First-principles data

## ordered InP₀.₇₅As₀.₂₅ [P4̄3m]
GGA-PBEsol results
Poisson's ratio from the Hill-averaged bulk and shear moduli: 0.292
empirical Vickers hardness estimate: 4.643 GPa
longitudinal sound speed in the polycrystalline material: 4.581 km/s
polycrystalline shear wave velocity: 2.482 km/s
elastic-constant Debye temperature T_D: 278.1 K

## L10 AuCu
GGA-PBEsol results
volumetric mass density: 15.22 g/cm3
mean nearest-neighbor separation: 2.679 angstrom
a: 2.815 angstrom
c lattice constant: 3.586 angstrom
mean distance d_avg of the 12 nearest atoms from the Au site: 2.724 angstrom
experiment: a = 2.8, c = 3.67 Å (X-ray diffraction); AuCu (tetra-auricupride, P4/mmm): density 15.03 g/cm³

## KYS2 [R-3m]
GGA-PBEsol results
bulk modulus: 47 GPa

## InGaN2 [P3m1], +1.2% biaxial strain in the (0001) plane
GGA-PBEsol results
a: 3.391 angstrom
c lattice constant: 5.453 angstrom
volumetric mass density: 6.500 g/cm3
mean nearest-neighbor separation: 2.001 angstrom
shortest N–X distance (X in the first shell): 1.929 angstrom
first-shell N bond distance (max.): 2.170 angstrom

## ordered Ta₀.₅Nb₀.₅Ag [P4/mmm]
PET-OMAD-S (machine-learned potential) results
ΔH_f: 0.3 eV per atom

## half-Heusler ScNiSb, biaxial ε_∥ = +1.5%, (001) plane
vdW-DF-cx results
cell volume per atom: 19 Å³ per atom

## HfMoC [P3m1]
r²SCAN results
D(E) averaged from about 0.2 eV below to about 0.2 eV above E_F: 0.487 states/eV per atom
⟨v_F⟩: 2.140 10⁵ m/s
isotropically averaged Drude plasma energy: 1.796 eV
in-plane Drude plasma frequency: 1.887 eV
unscreened plasma frequency along c: 1.598 eV
ρ × λ (directional average): 32.66 10⁻¹⁶ Ω m²

## CuAu-ordered Ga₀.₅Al₀.₅As, uniaxial strain ∥ [001]: +1.6%
HSE06@PBE results
calculated direct gap E_g,dir: 1.788 eV